First-principles data

1. Mg3Ti2O5 in P-3m1, (10-10) surface: r2SCAN meta-GGA surface formation energy 1.70 J/m²
2. PbHgF6 in R-3, (01-12) surface: r2SCAN meta-GGA adsorption energy of CO calculated with this run's functional -0.44 eV
3. Ba3Ga3SiH in Imm2: r²SCAN+rVV10 maximum local moment m_max 0.05 Bohr magnetons, magnetisation μ_0M 0.01 T, abs(P(E_F)) 8 %
4. Ba2YInTe5 in Cmc21: HSE06 hybrid DFT theoretical E_gap 1.40 eV [observed: band gap = 1.36 eV (powder, diffuse reflectance)]
5. NV⁻ in 3C-SiC with cap Ge at (+1, +1, 0)% strain, 0.7% ¹³C and 4.7% ²⁹Si: VASP (PBE) and PyCCE nuclear spin memories per defect 0.501, T_2,Ramsey 2.51 µs, T_2 1.48 ms
6. Ni4As3Te2 in R3m: r2SCAN meta-GGA calculated density 7.44 g/cm3, decomposition energy ΔE_d (compound minus competing phases) 6 meV/atom, atomization energy per atom 3.79 eV per atom, electronic density of states at the Fermi level N(E_F) 0.50 per eV per atom
7. BaCuScTe3 in Cmcm, start: r²SCAN: GW (G₀W₀@r²SCAN) theoretical E_gap 1.04 eV
8. Si: the Si(001) surface with 1 N, 3 P and 2 H added, and 3 Si removed, structure 191d8d: our DFT code (PBEsol) net change in energy since the start 0.62 eV
9. Sc3IrGa3Si2 in P-62m: r2SCAN meta-GGA theoretical E_gap 0.00 eV
10. BSe in R-3m: r²SCAN+D4 cell volume per atom 16.3 Å³/atom
11. Li3GdSi2 in P-3m1: r2SCAN meta-GGA net magnetic moment μ 0.00 μB per atom
12. MnCl2 in P-3m1: r²SCAN+rVV10 net magnetic moment μ 0.00 μB per atom
13. Cs2YbI2Br2 in I4/mmm, (105) surface: r²SCAN+rVV10 (remark: may be polar) surface formation energy 0.26 J/m²
14. ZrIr4PtAl2 in P4/mmm, (112) face: r2SCAN meta-GGA surface formation energy 2.30 J/m²
15. Rb2PdBr4 in P4/mmm: HSE06 hybrid DFT theoretical minimum direct energy gap 2.67 eV
16. Li2GeS3 in Cmc21: r²SCAN+rVV10 net magnetic moment μ 0.00 μB per atom